Calculated properties

r²SCAN run on monoclinic As1 Mg2 P3 Si2 in C2 (remark: without LO-TO splitting) finished: highest phonon wavenumber at q = 0 (without LO–TO splitting) = 475 1/cm
PET-OMat-S (machine-learned potential) run on tetragonal Ca1 Cu1 Ge1 Si2 in I4mm finished: Voigt–Reuss–Hill shear modulus = 19.70 GPa, E_Hill = 54.28 GPa, elastic stiffness coefficient c11 = 83.50 GPa, elastic stiffness coefficient c12 = 76.68 GPa, elastic stiffness coefficient c13 = 52.57 GPa, elastic stiffness coefficient c33 = 140.8 GPa
HSE06 run on orthorhombic tin monosulfide in Pnma, uniaxial strain ∥ [010]: -1.5% finished: unit cell dimension a = 11.39 angstrom, lattice constant b = 3.906 angstrom, cell parameter along the c axis = 4.555 angstrom, crystallographic density D_x = 4.940 g/cm³, average distance from each atom to its closest neighbor = 2.630 angstrom, d_min(S–first shell) = 2.630 angstrom; vs observed: SnS (Pnma): a = 11.2, b = 3.987, c = 4.334 Å (diffraction, on the paper's own axes); unstrained SnS (herzenbergite, Pnma): density 5.22 g/cm³
LDA run on monoclinic Se2 Te1 in C2/m, under biaxial strain of -1.5% in the (100) plane finished: total energy per atom referenced to zero strain = 3.036 meV/atom, average in-plane stress (σ_xx + σ_yy)/2 (tensile > 0) = -1.075 GPa
BEEF-vdW run on trigonal Ag1 F6 Ga1 Sn1 in P3, under biaxial strain of +1.5% in the (0001) plane finished: total energy per atom referenced to zero strain = 1.124 meV/atom, average in-plane stress (σ_xx + σ_yy)/2 (tensile > 0) = 1.082 GPa
PBEsol run on tetragonal Ca1 Pt1 Sn1 in P4/nmm finished: DOS near E_F (about ±0.2 eV) = 0.583 states/eV per atom
vdW-DF3-opt2 run on orthorhombic Be2 Hg1 S1 Se2 in Cmc21 (remark: without LO-TO splitting) finished: highest phonon wavenumber at q = 0 (without LO–TO splitting) = 532 1/cm
MACE-MPA-0+D3(BJ) (machine-learned potential) run on orthorhombic O1 Sr1 Te1 Zn1 in Cmc21 finished: bulk modulus B_0 = 51 GPa
r²SCAN run on MgZn2O3 in I4/mmm, +0.75% biaxial strain in the (001) plane finished: atomic volume = 10 Å³/atom
vdW-DF2 run on rhombohedral Al2 B2 Ga1 N5 in R3m (remark: doubtful: it includes the strain energy of another functional's geometry) finished: enthalpy of formation = -1.0 eV per atom
HSE06 run on tetragonal Cr1 Nb3 in P4/mmm (remark: without LO-TO splitting) finished: highest phonon wavenumber at q = 0 (without LO–TO splitting) = 290 1/cm
r²SCAN run on Zr2CO in R-3m, at 4 GPa finished: unit cell dimension a = 3.263 angstrom, cell parameter along the c axis = 16.18 angstrom, crystallographic density D_x = 7.029 g/cm³, average distance from each atom to its closest neighbor = 2.288 angstrom, d_min(Zr–first shell) = 2.257 angstrom, distance from zirconium to the furthest atom in its first coordination sphere = 2.379 angstrom
PBEsol+SOC run on RhO2F6 in P-1 finished: net magnetic moment μ = 0.1 Bohr magnetons per atom
PBEsol run on cubic Al1 Ga3 Sb4 in P-43m finished: mean κ_lat (T = 300 K) = 31.12 W/(m K), mean phonon thermal conductivity κ_ph at 300 K, excluding phonon-isotope scattering = 31.83 W/(m K)
rVV10 run on orthorhombic Ni2 Te1 in Cmcm finished: atomic volume = 18 Å³/atom
PBEsol run on BeCdSe2 in Pna21 finished: atomic volume = 22 Å³/atom
PBEsol run on Mg2Cd3Te5 in R3m finished: atomic volume = 34 Å³/atom
PBEsol run on trigonal copper gallium diselenide in P3m1 finished: DOS near E_F (about ±0.2 eV) = 0.179 states/eV per atom, average band velocity magnitude at E_F = 2.711 10⁵ m/s
PBEsol run on orthorhombic Mo1 Ti1 in Cmme finished: lowest ω_opt(Γ) (< 0 if imaginary) = 74.88 1/cm
HSE06 run on orthorhombic Cd1 Cu2 Se4 Si1 in Pmn21, +3% strain along [010], no Poisson relaxation finished: calculated E_g (direct) = 1.512 eV, total energy per atom referenced to zero strain = 5.512 meV/atom, uniaxial normal stress (compression negative) = 2.522 GPa
r²SCAN run on orthorhombic As1 Au1 Rb2 in Cmcm, at the lattice parameters of Cs2AuAs finished: lowest ω_opt(Γ) (< 0 if imaginary) = 31.54 1/cm
PBEsol run on A15 Mo3Sn, under biaxial strain of -0.8% in the (110) plane finished: DOS near E_F (about ±0.2 eV) = 0.591 states/eV per atom, total energy per atom referenced to zero strain = 2.640 meV/atom, average in-plane stress (σ_xx + σ_yy)/2 (tensile > 0) = -3.293 GPa
PBEsol run on tetragonal Ag5 Au1 In2 in I4/mmm finished: intrinsic resistivity at 300 K = 6 μΩ-cm
PBEsol+DMFT run on trigonal N5 Ru1 Ta3 V1 in P3m1 finished: maximum dynamically screened moment of a d shell in the paramagnetic state = 0.580 μB, largest unscreened (instantaneous) d-shell local moment = 1.806 μB, effective mass enhancement = 1.362